Calculations on Al4P2AsSb [R3m] with GGA-PBE (remark: without LO-TO splitting) yield a highest phonon wavenumber at q = 0 (without LO–TO splitting) of 435 cm-1.

With CHGNet 0.3.0 (machine-learned potential), we obtain for a 2D form of ReTe2 (on the lattice of WTe2) (remark: without LO-TO splitting) a highest phonon wavenumber at q = 0 (without LO–TO splitting) of 188 cm-1.

With GGA-PBE, we obtain for cubic ReO3 [Pm-3m] (remark: without LO-TO splitting) a highest phonon wavenumber at q = 0 (without LO–TO splitting) of 702 cm-1.

With rigid-ion Morse (force field), we obtain for Li2MgZrO4 [I-4m2, no. 119] (+0.8% uniaxial strain along [001]) (remark: without LO-TO splitting) a highest phonon wavenumber at q = 0 (without LO–TO splitting) of 830 cm-1.

With LDA, we obtain for Al2PSb [P-4m2, no. 115] (remark: without LO-TO splitting) a highest phonon wavenumber at q = 0 (without LO–TO splitting) of 391 cm-1.

Experimentally, AlN (F-43m) has a highest zone-centre phonon of 646 cm⁻¹ (film, infrared spectroscopic ellipsometry). With r2SCAN+D4, we obtain for AlN (+3% biaxial strain in the (0001) plane, other dimensions held) (remark: without LO-TO splitting) a highest phonon wavenumber at q = 0 (without LO–TO splitting) of 709 cm-1.

Calculations on GaSc2N3 [P3m1, no. 156] with GGA-PBEsol (remark: without LO-TO splitting) yield a highest phonon wavenumber at q = 0 (without LO–TO splitting) of 669 cm-1.

With LDA, we obtain for cubic BaCl2 [Fm-3m, no. 225] (+1% uniaxial strain along [001]) (remark: without LO-TO splitting) a highest phonon wavenumber at q = 0 (without LO–TO splitting) of 175 cm-1.

Calculations on Pt2Ni6GeSi3 [Pm] with SevenNet-l3i5 (machine-learned potential) (remark: doubtful: it relaxed to a cell whose proportions differ from the given one's by over 8%; without LO-TO splitting) yield a highest phonon wavenumber at q = 0 (without LO–TO splitting) of 408 cm-1.

Calculations on BaSc2ZrO6 [R32, no. 155] with SevenNet-l3i5 (machine-learned potential) (remark: without LO-TO splitting) yield a highest phonon wavenumber at q = 0 (without LO–TO splitting) of 698 cm-1.

Calculations on NiAl2 [P-3m1, no. 164] with MEAM (force field) (remark: without LO-TO splitting) yield a highest phonon wavenumber at q = 0 (without LO–TO splitting) of 314 cm-1.

With GGA-PBEsol, we obtain for OsRuAl4 [C2/m, no. 12] (+3.6% shear strain between [010] and [100]) (remark: without LO-TO splitting) a highest phonon wavenumber at q = 0 (without LO–TO splitting) of 461 cm-1.

With PET-OMat-S (machine-learned potential), we obtain for YbMg2Sb2 [P-3m1, no. 164] (+0.75% biaxial strain in the (0001) plane) (remark: doubtful: it relaxed to a cell whose proportions differ from the given one's by over 8%; without LO-TO splitting) a highest phonon wavenumber at q = 0 (without LO–TO splitting) of 217 cm-1.

In experiments on unstrained CuBr (F-43m), the highest zone-centre phonon is 138 cm⁻¹ (single crystal, 80 K, Raman). Calculations on γ-CuBr (+3% biaxial strain in the (001) plane, other dimensions held) with GFN1-xTB (tight binding) (remark: without LO-TO splitting) yield a highest phonon wavenumber at q = 0 (without LO–TO splitting) of 150 cm-1.

In the lab, unstrained TiO2 (rutile, P42/mnm) shows a highest zone-centre phonon of 826 cm⁻¹ (single crystal, B2g mode). With Buckingham (force field), we obtain for TiO2-II (-0.5% uniaxial strain along [001]) (remark: without LO-TO splitting) a highest phonon wavenumber at q = 0 (without LO–TO splitting) of 845 cm-1.

With PET-OMAD-S (machine-learned potential), we obtain for B4AlSb5 [Imm2, no. 44] (remark: without LO-TO splitting) a highest phonon wavenumber at q = 0 (without LO–TO splitting) of 600 cm-1.

Calculations on WC-type NbN [P-6m2, no. 187] (at 2.5 GPa) with GGA-PBE (remark: without LO-TO splitting) yield a highest phonon wavenumber at q = 0 (without LO–TO splitting) of 530 cm-1.

Calculations on a 2D form of VSSe with GGA-PBE (remark: without LO-TO splitting) yield a highest phonon wavenumber at q = 0 (without LO–TO splitting) of 405 cm-1.

With PET-OMAD-S (machine-learned potential), we obtain for HfTa5C6 [P-3m1] (remark: without LO-TO splitting) a highest phonon wavenumber at q = 0 (without LO–TO splitting) of 700 cm-1.

In experiments on VO2 (low-temperature phase, P21/c), the highest zone-centre phonon is 710 cm⁻¹ (infrared-active, E perpendicular to a_m, infrared spectroscopy). With PET-OMat-S (machine-learned potential), we obtain for rutile VO2 (remark: doubtful: it relaxed to a cell whose proportions differ from the given one's by over 8%; without LO-TO splitting) a highest phonon wavenumber at q = 0 (without LO–TO splitting) of 767 cm-1.

Calculations on Cd3Se2Te [Cmc2_1, no. 36] (-3.6% uniaxial strain along [100]) with bond-order (force field) (remark: without LO-TO splitting) yield a highest phonon wavenumber at q = 0 (without LO–TO splitting) of 230 cm-1.

With SevenNet-0 (machine-learned potential), we obtain for cubic Ca3NAs (remark: without LO-TO splitting) a highest phonon wavenumber at q = 0 (without LO–TO splitting) of 314 cm-1.

With vdW-DF-C09, we obtain for Al2TeSe [R3m, no. 160] (remark: without LO-TO splitting) a highest phonon wavenumber at q = 0 (without LO–TO splitting) of 447 cm-1.

Calculations on BaZrTe3 [P6_3/mmc, no. 194] with PET-OMat-S (machine-learned potential) (remark: without LO-TO splitting) yield a highest phonon wavenumber at q = 0 (without LO–TO splitting) of 220 cm-1.

With SevenNet-0 (machine-learned potential), we obtain for Mg2InAl3O8 [Cm, no. 8] (remark: without LO-TO splitting) a highest phonon wavenumber at q = 0 (without LO–TO splitting) of 695 cm-1.

With MACE-MPA-0 (machine-learned potential), we obtain for TiTaC2 [Pmmn] (+1.6% uniaxial strain along [100]) (remark: without LO-TO splitting) a highest phonon wavenumber at q = 0 (without LO–TO splitting) of 667 cm-1.

Calculations on HgZnO2 [R3m, no. 160] with LDA (remark: without LO-TO splitting) yield a highest phonon wavenumber at q = 0 (without LO–TO splitting) of 589 cm-1.

With PBE+D3(BJ), we obtain for Zn2PCl [P3m1, no. 156] (remark: without LO-TO splitting) a highest phonon wavenumber at q = 0 (without LO–TO splitting) of 356 cm-1.

With GGA-PBEsol, we obtain for LiBi [P4/mmm, no. 123] (remark: without LO-TO splitting) a highest phonon wavenumber at q = 0 (without LO–TO splitting) of 270 cm-1.

As measured, ZnSe (zinc blende, F-43m) has a highest zone-centre phonon of 205 cm⁻¹ (powder, 300 K, Raman scattering). With SevenNet-0 (machine-learned potential), we obtain for wurtzite ZnSe [P6_3mc, no. 186] (remark: without LO-TO splitting) a highest phonon wavenumber at q = 0 (without LO–TO splitting) of 196 cm-1.

Calculations on Be2TaVP2 [P-6m2] with MACE-MPA-0 (machine-learned potential) (remark: doubtful: it relaxed to a cell whose proportions differ from the given one's by over 8%; without LO-TO splitting) yield a highest phonon wavenumber at q = 0 (without LO–TO splitting) of 864 cm-1.

Calculations on Ga3AsSb2 [Imm2, no. 44] with PBE+D3 (remark: doubtful: the pseudopotential, basis or grid may have caused an error; without LO-TO splitting) yield a highest phonon wavenumber at q = 0 (without LO–TO splitting) of 253 cm-1.